r2SCAN predicts that a neutral In vacancy in BaPtIn2 (Cmcm) (In-rich) has a formation energy E_f of 1.34 eV. r2SCAN gives a neutral N vacancy in Ba5Ti2N6 (P-1) a vacancy-induced Δμ_tot of 0.97 μ_B. r2SCAN gives a (201) slab of orthorhombic Er2Os intermetallic (Pnma, orthorhombic) an E_surf of 1.21 J/m2. In the lab, CuCr2S4 (Fd-3m) shows a saturation moment per atom of 0.7143 μB (thiospinel). r2SCAN gives spinel CuCr2S4 a total magnetic moment per atom of 0.73 Bohr magnetons per atom.